DFT results

We ran r2SCAN+rVV10 on Sb replacing Te (next to 3 Cd and 1 Zn) in CdZn4Se2Te3 (Cm) (1 in 9) (remark: doubtful: the moment doesn't fit the electron count, so bands are partly filled on this k-mesh) and found that its net spin moment of the cell is 0.556 μB and its largest spin moment on one atom is 0.123 μB.
We ran DFT-HSE06 on Mn substituting for Zr (next to 4 Hf and 8 Zr) in MgHfZr6 (P4/mmm) (1 in 24) (remark: doubtful) and found that its net spin moment of the cell is 3.731 μB.
When Cd replacing Al in calcium titanate-type MgAl2O4 (1 in 20) is calculated with DFT (LDA), the net spin moment of the cell is 1 μB and the largest spin moment on one atom is 0.268 μB.
When the neutral Ca vacancy in monazite-type CaSeO4 (24-atom cell) is calculated with mTASK, the net spin moment of the cell is 2 μB and the largest spin moment on one atom is 0.583 μB.
We ran MS1 on As replacing Se in K2SnSeTe (P-1) (1 in 6) (remark: doubtful: the moment doesn't fit the electron count, so bands are partly filled on this k-mesh) and found that its net spin moment of the cell is 0.658 μB and its largest spin moment on one atom is 0.073 μB.
When neutral Ti on the Al site in BaAl2Ti2O8 (P-3) (26-atom cell) is calculated with DFT-PBEsol, the net spin moment of the cell is 1 μB and the largest spin moment on one atom is 0.305 μB.
When Te replacing Li in trigonal LiNbO3 (1 in 8) is calculated with DFT-HSE06 (remark: doubtful), the net spin moment of the cell is 0.250 μB and the largest spin moment on one atom is 0.479 μB.
We ran DFT-r2SCAN on vanadium replacing Ti in cation-ordered orthorhombic ZnTiN2 (1 in 8) and found that its net spin moment of the cell is 1 μB and its largest spin moment on one atom is 0.748 μB.
We ran DFT-r2SCAN on Si substituting for Zn in ZnMoO4 (P2/c) (1 in 4) (remark: doubtful) and found that its net spin moment of the cell is 2 μB.
We ran r2SCAN+D3(BJ)-ATM on N replacing O (2-fold site) in BaVO3Cl (Pnma) (1 in 24) and found that its net spin moment of the cell is 1 μB and its largest spin moment on one atom is 0.530 μB.
We ran PBEsol+SOC on Ir replacing Al (next to 1 N) in Al6C3N2 (R-3m) (1 in 24) (remark: doubtful: the moment doesn't fit the electron count, so bands are partly filled on this k-mesh) and found that its net spin moment of the cell is 0.561 μB, its largest spin moment on one atom is 0.171 μB and its largest orbital moment on one atom, in size is 0.021 μB.
We ran EV93 on hcp Ni and found that its net spin moment of the cell is 23.61 μB and its largest spin moment on one atom is 0.671 μB. When Ni (Fm-3m) is measured, the ordered moment is 0.62 μB (for Ni, neutron scattering).
We ran DFT-r2SCAN on a neutral Zn-on-N antisite (next to 4 Li, 3 Mg and 1 Zn) in Li2MgZnN2 (R3m) (24-atom cell) (remark: doubtful) and found that its net spin moment of the cell is 1.062 μB.
When the neutral Y vacancy (site 3 of 3) in Y4S3O4 (Amm2) (33-atom cell) is calculated with DFT-PBEsol (remark: doubtful: the moment doesn't fit the electron count, so bands are partly filled on this k-mesh), the net spin moment of the cell is 0.837 μB and the largest spin moment on one atom is 0.123 μB.
When a neutral Br vacancy in KNaTeBr6 (P312) (27-atom cell) is calculated with DFT-PBEsol, the net spin moment of the cell is 1 μB and the largest spin moment on one atom is 0.370 μB.
We ran DFT-PBEsol on a neutral Sn vacancy in SnSi5C6 (Pmm2) (48-atom cell) and found that its net spin moment of the cell is 2 μB and its largest spin moment on one atom is 0.444 μB.
When Ag replacing Cu (site 2 of 2) in CuTa2O6 (Immm) (1 in 4) is calculated with WC (remark: doubtful: the cells may be in different spin or electronic states, so their differences needn't come from the stated change), the net spin moment of the cell is 0.028 μB and the largest spin moment on one atom is 0.532 μB.
When Nb replacing Mg in B3 MgSe (1 in 27) is calculated with DFT-PBEsol (remark: doubtful: the moment doesn't fit the electron count, so bands are partly filled on this k-mesh), the net spin moment of the cell is 2.75 μB and the largest spin moment on one atom is 1.645 μB.
When Co substituting for Ga in AgCd2GaS4 (Pmn21) (1 in 4) is calculated with DFT-r2SCAN, the net spin moment of the cell is 4 μB and the largest spin moment on one atom is 2.584 μB.
When the neutral Au vacancy in K3AuSn4 (Pmmn) (32-atom cell) is calculated with WC (remark: doubtful), the net spin moment of the cell is 0.215 μB and the largest spin moment on one atom is 0.078 μB.
We ran DFT-PBEsol on Ir substituting for Te in alpha-TeO2 (P41212) (12.5% Ir) and found that its net spin moment of the cell is 1 μB and its largest spin moment on one atom is 0.466 μB.
We ran optB88-vdW on Co replacing Mg in Mg2SiO4 (Fd-3m) (1 in 16) and found that its net spin moment of the cell is 3 μB and its largest spin moment on one atom is 2.518 μB.
We ran DFT-HSE06 on Cd replacing In in InAl4P2As3 (I-4m2) (1 in 5) (remark: doubtful) and found that its net spin moment of the cell is 1 μB.
When Si substituting for P in Rb2Mg3GeP4 (C222) (1 in 16) is calculated with DFT-r2SCAN, the net spin moment of the cell is 1 μB and the largest spin moment on one atom is 0.290 μB.